Computed values

When tetragonal SrHfO3 is calculated with PBEsol, the V/N is 13.5 Å³/atom.

We ran LDA on Li2TaNbO6 (space group R3, No. 146) (R3 chemical order, 40% hetero-pairs) and found that its ΔEf is -2.89 eV atom⁻¹.

When MoP (space group P63/mmc) (+3% biaxial strain in the (10-10) plane) is calculated with WC, the electronic density of states near the Fermi level (within about 0.2 eV) is 0.454 states/eV per atom.

When unstrained MgAl2S4 (Pnma) is measured, the volume is 19.10 Å³/atom (diffraction). When MgAl2S4 (space group Fd-3m) (+1% biaxial strain in the (001) plane) is calculated with MACE-MPA-0 (machine-learned potential), the V/N is 19.3 Å³/atom.

We ran PET-OMat-S (machine-learned potential) on FeB-type TiSi (space group Pnma) (-2.4% uniaxial strain along [100]) and found that its E(ε) − E(0) is 4.425 meV/atom and its longitudinal stress in uniaxial tension (+) or compression (−) is -3.928 GPa.

When ZrSn3S8 (space group Pm, No. 6) is calculated with rev-vdW-DF2, the volumetric mass density is 4.221 g cm⁻³, the average nearest-neighbour interatomic distance is 2.578 Å, the a is 6.406 Å, the b lattice parameter is 3.672 Å, the cell length c is 11.77 Å and the conventional unit cell angle β is 90.67 deg.

As measured, unstrained BP (F-43m) has a density of 2.9 g/cm³. We ran r2SCAN on wurtzite BP (under biaxial strain of +0.5% in the (0001) plane) and found that its a is 3.204 Å, its cell length c is 5.288 Å, its volumetric mass density is 2.952 g cm⁻³, its average nearest-neighbour interatomic distance is 1.965 Å, its shortest bond length from P to its first coordination sphere is 1.965 Å and its maximum distance from P to its first-shell neighbors is 1.981 Å.

We ran PBEsol on Zn4S3Se (space group P3m1, No. 156) and found that its a is 3.835 Å, its cell length c is 12.57 Å, its volumetric mass density is 4.529 g cm⁻³, its average nearest-neighbour interatomic distance is 2.334 Å, its shortest bond length from S to its first coordination sphere is 2.317 Å and its maximum distance from S to its first-shell neighbors is 2.338 Å.

When SiC (R3m) is measured, the volume is 10.36 Å³/atom (diffraction). We ran GFN1-xTB (tight binding) on SiC (space group Imm2, No. 44) and found that its V/N is 11.6 Å³/atom.

When Ni2SeO (space group P4/mmm, No. 123) is calculated with PBEsol, the electronic density of states near the Fermi level (within about 0.2 eV) is 0.896 states/eV per atom, the Fermi-surface average of vF is 4.507 10⁵ m/s, the spin polarization around the Fermi energy is -6.04 % and the max. atomic spin moment ms is 0.443 Bohr magnetons.

When HfZr2NbO8 (space group Pmm2, No. 25) (uniaxially strained by +3% along [100]) is calculated with PBEsol, the E(ε) − E(0) is 7.504 meV/atom and the longitudinal stress in uniaxial tension (+) or compression (−) is 7.531 GPa.

We ran MS2 on GeSiO4 (space group P21) (+3% uniaxial strain along [100]) and found that its calculated band gap is 4.33 eV.

When Sr2ZrSnO6 (space group I4/m, No. 87) (under biaxial strain of +1.5% in the (100) plane) is calculated with PBEsol, the E(ε) − E(0) is 5.455 meV/atom and the average of the two in-plane principal stresses (tension taken as positive) is 4.383 GPa.

When InFeO3 (space group P63/mmc, No. 194) (-3% biaxial (0001) strain at constant perpendicular cell length) is calculated with PBEsol, the average nearest-neighbour interatomic distance is 1.923 Å, the shortest bond length from O to its first coordination sphere is 1.852 Å and the maximum distance from O to its first-shell neighbors is 1.886 Å.

We ran GFN1-xTB (tight binding) on HfTi3O8 (space group P2) and found that its hole eff. mass (directional harmonic avg.) is 1.217 mₑ.

When Sc2InAlN4 (space group P2/m, No. 10) is calculated with PBE, the shortest bond length from Sc to its first coordination sphere is 2.191 Å and the maximum distance from Sc to its first-shell neighbors is 2.318 Å.

When NbN (Fm-3m) is measured, the volume is 10.50 Å³/atom (diffraction). When NbN (space group I41md, No. 109) is calculated with PBEsol, the V/N is 10.7 Å³/atom.

When a sheet of NbMo2S3Se3 (+2% biaxial strain in its plane) is calculated with PBE (remark: doubtful), the work function φ is 5.50 eV.

We ran r2SCAN on SrZn2Sb2 (space group P-3m1, No. 164) (uniaxially strained by +3% along [11-20]) and found that its E(ε) − E(0) is 5.441 meV/atom and its longitudinal stress in uniaxial tension (+) or compression (−) is 2.196 GPa.

We ran PBE+D3(BJ) on WHfS2Se2 (space group P3m1, No. 156) and found that its ΔEf is -0.97 eV atom⁻¹.

We ran EAM (force field) on WMo3 (space group Cmmm, No. 65) (uniaxially strained by -3% along [010]) and found that its lowest optical phonon frequency at Γ (imaginary shown as negative) is 94.02 1/cm.

When Ti2TaVO8 (space group Pmm2) (+3% shear strain between [100] and [001]) is calculated with PBEsol, the average nearest-neighbour interatomic distance is 1.859 Å, the shortest bond length from Ti to its first coordination sphere is 1.812 Å and the maximum distance from Ti to its first-shell neighbors is 1.987 Å.

We ran r2SCAN on InGaSTe (space group Pm, No. 6) (under biaxial strain of +0.8% in the (001) plane) and found that its hole eff. mass (directional harmonic avg.) is 1.431 mₑ.

When SiGe (space group P3m1, No. 156) is calculated with PBE, the hole eff. mass (directional harmonic avg.) is 0.107 mₑ.

When Ga4Se3S (space group P3m1, No. 156) (under biaxial strain of -1.5% in the (0001) plane) is calculated with r2SCAN+rVV10, the calculated minimum direct energy gap is 1.735 eV.

We ran Stillinger-Weber (force field) on CdHg2Zn2Te5 (space group Imm2, No. 44) (uniaxially strained by +2.25% along [100]) and found that its lowest optical phonon frequency at Γ (imaginary shown as negative) is 32.94 1/cm.

When BiFeAl2O6 (space group R3, No. 146) is calculated with PBE (remark: not the ground state; doubtful), the average electron effective mass is 4.04 mₑ.

When Pb3ZrTi2O9 (space group P4mm) (-1% uniaxial strain along [001]) is calculated with LDA, the a is 3.940 Å, the cell length c is 12.24 Å, the volumetric mass density is 8.325 g cm⁻³, the average nearest-neighbour interatomic distance is 2.040 Å, the shortest bond length from O to its first coordination sphere is 1.773 Å and the maximum distance from O to its first-shell neighbors is 2.130 Å.

Measurements on TaC (Fm-3m) find a volume of 11.04 Å³/atom (diffraction). When TaC (space group P63/mmc, No. 194) is calculated with revPBE, the V/N is 13.3 Å³/atom.

We ran PBE on KCu2AuO2 (space group Imm2, No. 44) and found that its ΔEf is -0.39 eV atom⁻¹.

We ran PBEsol on KLaHf2O6 (space group Amm2, No. 38) (8 GPa) and found that its a is 8.128 Å, its b lattice parameter is 5.663 Å, its cell length c is 5.664 Å, its volumetric mass density is 8.039 g cm⁻³, its average nearest-neighbour interatomic distance is 2.163 Å and its shortest bond length from O to its first coordination sphere is 2.005 Å.

We ran vdW-DF-cx on Mg2AsBr (space group R3m, No. 160) (8 GPa) (remark: without LO-TO splitting) and found that its highest phonon wavenumber at q = 0 (without LO–TO splitting) is 366 1/cm.